Calculated properties

formula	symmetry	case	theory	remark	highest phonon wavenumber at q = 0 (without LO–TO splitting) [cm^-1]	measured
TiSiO$_4$ (titanium orthosilicate)	P6$_3$mc	-	rigid-ion Morse (force field)	without LO-TO splitting	1058	-
ordered Cd$_{0.8}$Hg$_{0.2}$S	R3m	-	Stillinger-Weber (force field)	without LO-TO splitting	380	-
ordered In$_{0.5}$Ga$_{0.5}$N	P-4m2	-	GFN1-xTB (tight binding)	without LO-TO splitting	437	-
Pd12 Sb1 Sn3	Pmm2	-	PET-OMat-S (machine-learned potential)	without LO-TO splitting	191	-
cubic barium zirconate	-	biaxial ε$_∥$ = +2.4%, (110) plane	DFT-PBE	without LO-TO splitting	459	unstrained BaZrO3 (cubic perovskite, Pm-3m): highest zone-centre phonon = 516 cm⁻¹ (single crystal, infrared reflectivity with Kramers-Kronig analysis)
MoNi	P4/mmm	+0.8% biaxial strain in the (001) plane	DFT (r2SCAN)	without LO-TO splitting	237	-
B2 MgAu	Pm-3m	-	r²SCAN+rVV10	without LO-TO splitting	207	-
Cd1 In2 O6 Sn1	P-6m2	-	MACE-MPA-0 (machine-learned potential)	without LO-TO splitting	600	-